BaTaAg (Cmmm)
functional: r2SCAN meta-GGA
heat of formation: -0.09 eV atom⁻¹

NiPdAu (Cmcm)
functional: r2SCAN meta-GGA
heat of formation: -0.01 eV atom⁻¹

iridium tungsten oxide (Ir2WO6) (Pbcn), (110) slab
functional: r2SCAN meta-GGA
surface energy γ: 1.52 J/m²

InAlBi2 intermetallic (Pccm)
functional: r²SCAN+rVV10
heat of formation: 0.05 eV atom⁻¹

AlBeZnSi2BN6 (P1)
functional: r2SCAN meta-GGA
r2SCAN electronic dielectric constant: 4.61

copper zinc telluride (Cu3ZnTe4) (I-42m)
functional: r²SCAN+rVV10
G-modulus: 9 GPa
E-modulus: 26 GPa

Na2LaSe (P4/nmm)
functional: DFT (PBEsol)
volume per atom: 33.2 A^3/atom

cadmium manganese uranium oxide (CdMn2UO6) (P1)
functional: r²SCAN+U+rVV10
G-modulus: 24 GPa
E-modulus: 66.2 GPa

Pb4ZrTi3O12 (I4mm)
functional: HSE06 hybrid DFT
computed E_g: 3.27 eV

LiCaCu3Os3O12 (R-3)
functional: r²SCAN+U
mass density: 7.99 g cm⁻³
E_compound − E_competing phases: 49 meV atom⁻¹
total DOS at the Fermi energy: 0.04 per eV per atom

Ta2ON2 (Cmcm)
functional: r2SCAN meta-GGA
volume per atom: 11.7 A^3/atom

Ba3ScRhBi4 (C2/m)
functional: r2SCAN meta-GGA
volume per atom: 34.3 A^3/atom

infinite-layer CuCaO2
functional: r²SCAN+U
incompressibility: 136 GPa
measured: bulk modulus = 96 GPa

cobalt palladium silicide (CoPd7Si4) (P-62m), double counting: fixed, bands: pbesol, kelvin: 600
functional: PBEsol+DMFT at 600 K with a fixed double counting, paramagnetic
DMFT gap in the paramagnetic phase: 0.0 eV
m*/m_band (DMFT): 2.27
DMFT Sommerfeld coefficient per mole of formula units: 37.4 mJ/(mol K²)
maximum persistent local magnetic moment along one axis in the paramagnetic state (DMFT): 0.99 μ_B
largest equal-time local moment along one axis in DMFT: 1.59 μ_B

Ba2Sb (P21/c)
functional: r²SCAN+rVV10
heat of formation: -1.07 eV atom⁻¹

Ba2SrCa2B3O9Cl (C2221)
functional: DD-RSH-CAM with spin-orbit coupling
computed E_g: 7.66 eV